{"compound": "O4 P1 Tl1", "space_group": "Cmcm", "method": "r²SCAN+rVV10", "volume [Å³/atom]": 12.9, "observed": "volume 12.73 Å³/atom (diffraction)"}
{"compound": "Sc2 Se1 Te1", "space_group": "R3m", "method": "r2SCAN meta-GGA", "volume [Å³/atom]": 22.7}